{"compound": "GaAl2P3", "space_group": "I-4m2", "system": "+2.4% uniaxial deformation along [001], cell otherwise fixed", "method": "SOGGA", "theoretical band gap [eV]": 1.3}
{"compound": "AgAl5", "space_group": "C2/m", "method": "HSE12s", "density of states within about 0.2 eV of the Fermi level [states/eV per atom]": 0.367}
{"compound": "Ti3Au", "space_group": "Cmcm", "method": "DFT-HSE06", "theoretical band gap [eV]": 0.0, "measured": "Ti3Au (A15, Pm-3n): band gap 0 eV (a metal, no gap)"}
{"compound": "SiO2", "space_group": "C2221", "method": "DD-r2SCANH", "theoretical smallest direct gap [eV]": 10.40, "measured": "SiO2 (P42/mnm): optical gap 8.75 eV (single crystal, 290 K, optical absorption threshold)"}
{"compound": "SrTaP2O8", "space_group": "C2/m", "method": "DFT-r2SCAN", "volume [Å³/atom]": 14}
{"compound": "Au2AgCuIn2", "space_group": "P-4m2", "method": "DFT-r2SCAN", "density of states within about 0.2 eV of the Fermi level [states/eV per atom]": 0.362}
{"compound": "MnO", "space_group": "R3m", "method": "TM", "volume [Å³/atom]": 13, "measured": "MnO (Fm-3m): volume 10.98 Å³/atom (diffraction)"}
{"compound": "Mg2V2IBr7", "space_group": "Cm", "method": "HLE17", "remark": "not the ground state", "theoretical band gap [eV]": 2.3}
{"compound": "AlB2-type YB2", "method": "DFT-PBEsol", "volume [Å³/atom]": 12, "measured": "volume 11.98 Å³/atom (diffraction)"}
{"compound": "MoTlOCl4", "space_group": "C2", "system": "+0.75% (100) biaxial strain", "method": "r2SCAN+rVV10", "remark": "without LO-TO splitting", "top optical phonon [cm-1]": 894}
{"compound": "In7P2As2Sb3", "space_group": "R3m", "system": "+2.4% uniaxial deformation along [0001], cell otherwise fixed", "method": "WC", "theoretical band gap [eV]": 0.0}
{"compound": "YAgSe2", "space_group": "P2/m", "method": "DFT-r2SCAN", "volume [Å³/atom]": 26}
{"compound": "Cd2NF", "space_group": "I41/amd", "method": "DFT-PBEsol", "volume [Å³/atom]": 15}
{"compound": "rock-salt HgS", "space_group": "Fm-3m", "method": "HISS", "volume [Å³/atom]": 21, "measured": "HgS (F-43m): volume 25.05 Å³/atom (diffraction)"}
{"compound": "In2Au3As5", "space_group": "R3m", "method": "DFT-HSE06", "volume [Å³/atom]": 26}
{"compound": "ordered MgTe0.75S0.25", "space_group": "P-43m", "method": "DFT-PBEsol", "shear modulus (Hill average) [GPa]": 12.78, "Young's modulus (Hill average) [GPa]": 34.72, "highest zone-centre vibration of the computed cell [cm⁻¹]": 297.4, "energy of mixing from MgTe and MgS in the F-43m structure [meV/atom]": 30.09, "Poisson's ratio (Hill average)": 0.358, "longitudinal speed of sound in a polycrystal [km/s]": 4.061}
{"compound": "AlGe2Sb", "space_group": "I-42d", "system": "+1.6% (001) biaxial strain", "method": "DFT-HSE06", "lattice constant a [Å]": 6.041, "lattice constant c [Å]": 11.82, "density [g/cm³]": 4.528, "mean distance to the nearest neighbour [Å]": 2.560, "shortest distance from Ge to its first shell of neighbours [Å]": 2.520, "longest distance from Ge to its first shell of neighbours [Å]": 2.678}
{"compound": "Sc3Pb", "space_group": "Pm-3m", "method": "DFT-PBEsol", "density of states within about 0.2 eV of the Fermi level [states/eV per atom]": 2.164, "mean Fermi velocity [10⁵ m/s]": 1.711, "shear modulus (Hill average) [GPa]": 27.39, "Young's modulus (Hill average) [GPa]": 72.04, "elastic constant C11 [GPa]": 90.66, "elastic constant C12 [GPa]": 51.93}
{"compound": "η-Ti3N2", "space_group": "R-3m", "system": "at a pressure of 4.5 GPa", "method": "DFT-HSE06", "volume [Å³/atom]": 11}
{"compound": "In4SbP3", "space_group": "Cm", "method": "DFT-r2SCAN", "density [g/cm³]": 5.006, "mean distance to the nearest neighbour [Å]": 2.595, "lattice constant a [Å]": 15.90, "lattice constant b [Å]": 4.282, "lattice constant c [Å]": 7.411, "β of the conventional cell [°]": 117.7}
{"compound": "MoAs2", "space_group": "C2/m", "system": "+0.8% (001) biaxial strain", "method": "PET-MAD-S 1.6 (machine-learned potential)", "volume [Å³/atom]": 17, "measured": "unstrained MoAs2 (C2): volume 16.77 Å³/atom (diffraction)"}
{"compound": "SrMgAg2Si2", "space_group": "P-3m1", "method": "DFT-PBEsol", "phonon-limited resistivity at 300 K [μΩ cm]": 20}
{"compound": "MgPb3Sn2Te6", "space_group": "C2/m", "method": "DFT-HSE06", "theoretical smallest direct gap [eV]": 0.915}
{"compound": "In2Al4N3As3", "space_group": "P3m1", "method": "DFT-PBEsol", "energy of formation [eV/atom]": -0.3}